{"formula": "TiRe", "sg": "Pm-3m", "xc": "AM05", "mean atomic volume [Å³/atom]": 14.6, "experiment": "volume 14.95 Å³/atom (diffraction)"}
{"formula": "orthorhombic NbAuAl", "sg": "Cmcm, No. 63", "xc": "hybrid DFT (HSE06)", "mean atomic volume [Å³/atom]": 16.6}
{"formula": "tetragonal TiNbZn₂", "sg": "P4/mmm, No. 123", "case": "-1% uniaxial strain along [100]", "xc": "HSE12", "mean atomic volume [Å³/atom]": 15.5}
{"formula": "orthorhombic ScAlTa₂O₈", "sg": "Cmmm, No. 65", "xc": "DFT (PBEsol)", "mean atomic volume [Å³/atom]": 11.1}
{"formula": "orthorhombic VRh", "sg": "Cmmm, No. 65", "xc": "DFT (r2SCAN)", "mean atomic volume [Å³/atom]": 13.4, "experiment": "VRh (P4/mmm): volume 13.58 Å³/atom (diffraction)"}
{"formula": "AlH3", "sg": "Immm", "xc": "r²SCAN+D3(BJ)", "mean atomic volume [Å³/atom]": 8.7, "experiment": "AlH3 (Pnnm): volume 9.52 Å³/atom (293 K, diffraction)"}
{"formula": "rhombohedral Ti₂NP", "sg": "R3m, No. 160", "xc": "DFT (LDA)", "mean atomic volume [Å³/atom]": 11.6}
{"formula": "hexagonal TaAuAl", "sg": "P6̄2m, No. 189", "xc": "SevenNet-0 (machine-learned potential)", "mean atomic volume [Å³/atom]": 16.9}